Simulation summary

In the lab, AlCu (C2/m) shows a volume of 14.03 Å³/atom (diffraction). With SevenNet-0 (machine-learned potential), we obtain for AlCu (R3̄m, #166) a V/N of 14 Å³/atom. Calculations on MgZn₂O₃ (P3m1, #156) (under 16 GPa) with PET-MAD-S 1.6 (machine-learned potential) yield a V/N of 11 Å³/atom. With PBE+U, we obtain for EuNd₂Ta₂O₉ (Cmc2₁, #36) a V/N of 14 Å³/atom. Calculations on AgInSTe (I2₁2₁2₁, #24) with rev-vdW-DF2 yield a V/N of 29 Å³/atom. With MACE-MPA-0 (machine-learned potential), we obtain for InGaP2 (P3m1) a V/N of 24 Å³/atom. Calculations on normal spinel NiAl₂O₄ with rigid-ion Morse (force field) yield a V/N of 9 Å³/atom. In experiments on CoPt (P4/mmm), the volume is 13.34 Å³/atom (diffraction). Calculations on L11 CoPt (R-3m) with MACE-MPA-0 (machine-learned potential) yield a V/N of 14 Å³/atom. With rigid-ion Morse (force field), we obtain for CoZnO₂ (P3m1, #156) (+1.2% (0001) biaxial strain) a V/N of 12 Å³/atom. Calculations on NbWS₂Se₂ (P6̄m2, #187) (under 2 GPa) with PBE+D3(BJ) yield a V/N of 19 Å³/atom. Measurements on TiH2 (Fm-3m) at ambient pressure find a volume of 7.25 Å³/atom (diffraction). With DFT-PBE, we obtain for delta-TiH2 (Fm-3m) (at 6 GPa) a V/N of 7 Å³/atom. With DFT-PBE, we obtain for antifluorite Mg₂Ge (Fm3̄m, #225) (under 1.5 GPa) a V/N of 21 Å³/atom. With DFT-PBE, we obtain for CaLu2ZrCu4 (R-3m) (-1.5% uniaxial strain along [0001]) a V/N of 20 Å³/atom. Calculations on cubic Rb3Bi (Fm-3m) with DFT-r2SCAN yield a V/N of 46 Å³/atom. With PET-OMat-S+D3(BJ) (machine-learned potential), we obtain for ScInN2 (P3m1) (+1.5% biaxial strain in the (0001) plane) a V/N of 15 Å³/atom. Calculations on Si₈C₇Ge (Pm, #6) (uniaxial [001] strain of -2.4%) with DFT-PBE yield a V/N of 11 Å³/atom. Calculations on PbAl2ZrO6 (Imm2) with DFT-PBEsol yield a V/N of 11 Å³/atom. With EAM (force field), we obtain for FePtNi2 (Pmm2) (-3% biaxial strain in the (001) plane) a V/N of 12 Å³/atom. Calculations on AuSb₂GaSe₅ (P3m1, #156) with PBE+D3(BJ) yield a V/N of 23 Å³/atom. With PET-OMat-S (machine-learned potential), we obtain for Au₄PbSiP₄ (Amm2, #38) a V/N of 21 Å³/atom. Calculations on ordered Sn₀.₄Ge₀.₆Te (C2/m, #12) (+1% (001) biaxial strain) with MACE-MPA-0 (machine-learned potential) yield a V/N of 30 Å³/atom. Experimentally, NaO (P-62m) has a volume of 12.40 Å³/atom (diffraction). With PET-OMat-S (machine-learned potential), we obtain for NaO (P6̄2m, #189) a V/N of 13 Å³/atom. In experiments on unstrained MoCo2B4 (Immm), the volume is 8.34 Å³/atom (diffraction). With AM05, we obtain for MoCo₂B₄ (Immm, #71) (+1.5% (010) biaxial strain) a V/N of 8 Å³/atom. With DFT-PBEsol, we obtain for Sc3AlN4 (Cmmm) a V/N of 10 Å³/atom. As measured, TiO2 (P42/mnm) has a volume of 10.39 Å³/atom (300 K, diffraction). With PET-MAD-S 1.6 (machine-learned potential), we obtain for TiO₂-II (Pbcn, #60) a V/N of 10 Å³/atom.